Benchmark for PdPS (Pbcn)

Density
- calculated, DFT-r2SCAN: 5.01 g/cm³
- calculated, HSE06+D3: 5.44 g/cm³
- calculated, r2SCAN+rVV10: 5.18 g/cm³
- calculated, optB86b-vdW: 5.15 g/cm³
- lab: 5.23 g/cm³ (single crystal, from lattice constants, X-ray diffraction)
- lab: 5.13 g/cm³ (single crystal, directly measured)

Band gap
- calculated, DFT-r2SCAN: 1.18 eV
- calculated, SCAN+rVV10: 1.28 eV
- calculated, HISS: 2.53 eV
- calculated, DFT (LDA): 1.00 eV
- calculated, HSE06+D3: 1.75 eV
- calculated, optB86b-vdW: 0.83 eV
- calculated, r2SCAN+D3(BJ): 1.04 eV
- calculated, rVV10: 0.75 eV
- calculated, an optimally tuned hybrid with spin-orbit coupling: 1.67 eV
- calculated, DD-RSH-CAM with spin-orbit coupling: 1.88 eV
- calculated, HSE06, with r2SCAN's spin-orbit correction: 1.80 eV
- calculated, r2SCAN+rVV10: 1.03 eV
- calculated, DD-r2SCANH with spin-orbit coupling: 1.53 eV
- calculated, DFT-HSE06: 1.81 eV
- lab: 1.45 eV
- lab: 1.38 eV (optical gap, single crystal, 298 K, optical transmission)
- lab: 1.4 eV (single crystal, 300 to 450 K, thermal gap, twice the activation energy, resistivity vs temperature)